First-principles data

- NbWMo2Se8 (Pmm2, no. 25), +3% biaxial strain in the (010) plane, other dimensions held: r2SCAN (remark: doubtful) electronic DOS in a window of about ±0.4 eV centered on the Fermi energy 0.255 states/eV per atom
- PtFe (Pm-3m, no. 221): EAM (force field) (remark: not the ground state) V/N 12.3 Å³ per atom; vs measured: PtFe (P4/mmm): volume = 13.80 Å³/atom (diffraction)
- Fe2OF3 (Cmcm), +1% biaxial strain in the (001) plane: LDA+U (remark: not the ground state) largest atomic spin magnetic moment 4.058 μB
- AgCu5Sn2 (Pm, no. 6), +1.6% uniaxial strain along [001]: LDA V/N 14.2 Å³ per atom
- B2NP (R3m), +1.6% biaxial strain in the (11-20) plane: PET-MAD-S 1.6 (machine-learned potential) min. optical phonon freq. at Γ (imag. as negative) 311.7 cm^-1
- Ga6AlN7 (C2/m, no. 12), +0.5% biaxial strain in the (100) plane: GFN1-xTB (tight binding) (remark: doubtful: it relaxed to a cell whose proportions differ from the given one's by over 8%) V/N 11.5 Å³ per atom
- AgCuAl2 (P4mm), -3% uniaxial strain along [100]: PBE electronic DOS in a window of about ±0.2 eV centered on the Fermi energy 0.361 states/eV per atom
- Fe5Ni3 (Cmmm, no. 65), -1.2% biaxial strain in the (100) plane: LDA V/N 9.9 Å³ per atom
- ordered In0.5Ga0.5P (R3m, no. 160), on the lattice of InGaAs2: MACE-MPA-0 (machine-learned potential) elastic modulus C44 26.81 GPa, Poisson's ratio (Voigt–Reuss–Hill average) 0.214, polycrystalline longitudinal sound velocity 4.580 km s⁻¹, transverse elastic wave velocity in the polycrystal 2.764 km s⁻¹, Debye temperature from elastic constants 303.9 K
- ordered AlSe0.875S0.125 (Cm, no. 8): MACE-MPA-0+D3(BJ) (machine-learned potential) B0 34 GPa
- MnPS3 (C2/m, no. 12), -4.5% uniaxial strain along [100]: rev-vdW-DF2 net magnetic moment μ 0.00 μB/atom
- BaMnSb2 (I4/mmm, no. 139): r2SCAN largest atomic spin magnetic moment 4.191 μB; vs measured: ordered moment = 3.95 μB (for Mn, at 4 K, by neutron diffraction, on a single crystal)
- ErAs (Fm-3m): PET-OMat-S (machine-learned potential) (remark: not the ground state) V/N 24.0 Å³ per atom; vs measured: volume = 23.54 Å³/atom (diffraction)
- Cs2AgInCl6 double perovskite (Fm-3m): optB88-vdW (remark: without LO-TO splitting) highest optical phonon frequency at Γ 273 cm^-1; vs measured: highest zone-centre phonon = 298 cm⁻¹ (powder, Raman spectroscopy)
- RuAgO3 (Fd-3m, no. 227): LDA V/N 12.1 Å³ per atom
- ordered In0.2Ga0.8P (Imm2, no. 44), +4.5% uniaxial strain along [100]: WC theoretical Eg (direct) 0.899 eV
- LaTaO4 (C2/c, no. 15): PET-OMat-S (machine-learned potential) (remark: without LO-TO splitting) highest optical phonon frequency at Γ 777 cm^-1; vs measured: LaTaO4 (P21/c): highest zone-centre phonon = 832 cm⁻¹ (polycrystal, 97.5% dense, infrared reflectivity fit)
- trirutile-type NiTa2O6: PBE+U cell parameter a 4.778 Å, unit-cell edge length c 9.181 Å; vs measured: a = 4.7, c = 9.1 Å (trirutile)
- TiMo (Cmmm), -2.4% uniaxial strain along [010], other dimensions held: PBE min. optical phonon freq. at Γ (imag. as negative) 169.7 cm^-1
- orthorhombic La2TiO5, -2% biaxial strain in the (010) plane: r2SCAN V/N 15.1 Å³ per atom; vs measured: unstrained La2TiO5 (Pnma): volume = 15.46 Å³/atom (293 K, diffraction)
- Sb2S3, sheet, on the lattice of Sb2Se3: HSE06@PBE theoretical electronic band gap 1.50 eV
- GaBNSb (Pmm2, no. 25): rev-vdW-DF2 crystallographic density Dx 5.290 g/cm^3, average nearest-neighbor distance 1.797 Å, cell parameter a 2.812 Å, lattice parameter b 5.795 Å, unit-cell edge length c 8.331 Å, average Ga-site bond length (first coordination sphere) 1.981 Å
- NaSrLaTeO6 (F-43m, no. 216): PBE min. optical phonon freq. at Γ (imag. as negative) -218.5 cm^-1
- ordered Mg0.25Zn0.75O (Amm2, no. 38), -1% uniaxial strain along [010]: WC V/N 12.3 Å³ per atom